{"compound": "Cs₂HgGeO₄", "space_group": "C2", "method": "r2SCANh", "formation energy [eV/atom]": -1.49}
{"compound": "CsAuSe₃", "space_group": "C2/c", "method": "DFT-PBE", "net magnetic moment [μB/atom]": 0.00}
{"compound": "LiCoSn₄", "space_group": "I4/mcm", "method": "DFT-r2SCAN", "theoretical band gap [eV]": 0.00}
{"compound": "Ta₄B₃C", "space_group": "Cmcm", "method": "DFT-PBE", "formation energy [eV/atom]": -0.74}
{"compound": "Li₇PaO₆", "space_group": "R3", "method": "r2SCAN+rVV10", "theoretical band gap [eV]": 3.93}
{"compound": "Cs₂SrMgBi₂", "space_group": "P2₁/m", "method": "r2SCAN+rVV10", "shear modulus [GPa]": 8, "Young's modulus [GPa]": 21}
{"compound": "KNi4O8", "space_group": "P2/m", "method": "r2SCAN+U", "formation energy [eV/atom]": -0.98}
{"compound": "Na₉Sm₆NbO₁₆", "space_group": "P2", "method": "DFT-HSE06", "volume [Å³/atom]": 14.0}
{"compound": "CsTaN₂", "space_group": "I-42d", "method": "r2SCANh", "net magnetic moment [μB/atom]": 0.00}
{"compound": "KBrF", "space_group": "I4/mmm", "method": "diffusion Monte Carlo on cohesion (with LDA's fixed nodes)", "cohesive energy by diffusion Monte Carlo [eV per atom]": 3.01}
{"compound": "Ba₂InS₃Br", "space_group": "Amm2", "method": "r2SCAN+rVV10", "formation energy [eV/atom]": -1.89}
{"compound": "YbO", "space_group": "Fm-3m", "method": "DFT-r2SCAN", "volume [Å³/atom]": 13.6, "expt.": "volume 14.35 Å³/atom (diffraction)"}
{"compound": "ZrNCl", "space_group": "P4/nmm", "method": "DFT-HSE06", "theoretical band gap [eV]": 3.36, "expt.": "ZrNCl (R-3m): band gap 2.5 eV"}
{"compound": "LaSmSb", "space_group": "P4/nmm", "method": "DFT-r2SCAN", "formation energy [eV/atom]": -1.04}
{"compound": "CoMnSe₂", "space_group": "Cm", "method": "r2SCAN+rVV10", "net magnetic moment [μB/atom]": 0.00}
{"compound": "KFeO₃", "space_group": "I4₁32", "method": "r2SCAN+U", "theoretical band gap [eV]": 1.49}
{"compound": "YCuS₂", "space_group": "P2₁2₁2₁", "method": "DFT-r2SCAN", "density [g/cm³]": 4.49, "energy above competing phases [meV/atom]": 52, "cohesive energy [eV/atom]": 5.03}
{"compound": "SrLu₂Ga₂O₇", "space_group": "I4/mmm", "method": "DFT-r2SCAN", "theoretical least direct gap [eV]": 4.68}
{"compound": "NaGdPb", "space_group": "P6₃/mmc", "method": "DFT-PBE", "density [g/cm³]": 7.51, "energy above competing phases [meV/atom]": 110, "cohesive energy [eV/atom]": 2.85, "states at Fermi level [per eV per atom]": 0.32}
{"compound": "Te2Br", "space_group": "C2/m", "method": "r2SCAN+rVV10", "formation energy [eV/atom]": -0.16, "expt.": "Te2Br (phase not stated): formation enthalpy -48.22 kJ/mol (298.15 K, e.m.f.)"}
{"compound": "NaAcS₂", "space_group": "I4₁/amd", "method": "DFT-HSE06", "volume [Å³/atom]": 27.9}
{"compound": "LiScF₄", "space_group": "P2/c", "method": "DFT-r2SCAN", "volume [Å³/atom]": 11.2}
{"compound": "CsBa2ZrS4F", "space_group": "I4/mcm", "method": "DFT-r2SCAN", "formation energy [eV/atom]": -2.29}
{"compound": "ordered NbIBr₂.₅Cl₀.₅", "space_group": "P1", "method": "DFT-HSE06", "theoretical least direct gap [eV]": 1.52}
{"compound": "Cd₂P₂Se₆", "space_group": "R-3", "method": "DFT-r2SCAN", "net magnetic moment [μB/atom]": 0.00}
{"compound": "AsTeCl", "space_group": "P63mc", "method": "r2SCAN+rVV10", "formation energy [eV/atom]": -0.41}
{"compound": "monoclinic BiMnO₃", "space_group": "C2/c", "method": "r2SCAN+U", "largest atomic moment [μB]": 4.01, "magnetisation [T]": 0.76, "expt.": "saturation moment per atom 0.72 μB (monoclinic distorted perovskite, ceramic, 5 K, magnetometry); BiMnO3 (monoclinic perovskite, C2): ordered moment 3.2 μB (for Mn, 20 K, neutron powder diffraction)"}
{"compound": "GdH₃", "space_group": "P6₃/mmc", "method": "DFT-r2SCAN", "net magnetic moment [μB/atom]": 0.00}
{"compound": "Cs₂KP", "space_group": "P6₃/mmc", "method": "r2SCAN+rVV10", "density [g/cm³]": 3.44, "energy above competing phases [meV/atom]": -9, "cohesive energy [eV/atom]": 1.87}
{"compound": "NaSnN", "space_group": "P63mc", "method": "DFT-r2SCAN", "density [g/cm³]": 4.95, "cohesive energy [eV/atom]": 3.22}
{"compound": "LiCN", "space_group": "P63mc", "method": "DFT-HSE06", "theoretical band gap [eV]": 6.64}
{"compound": "marcasite-type MnSb₂", "method": "r2SCAN+rVV10", "largest atomic moment [μB]": 3.49, "magnetisation [T]": 0.00, "size of the spin polarisation at Fermi level [%]": 0.0, "lead of parallel spins over the best other order [meV per magnetic atom]": -18, "expt.": "ordered moment 2.7 μB (for Mn, 4 K, powder neutron diffraction)"}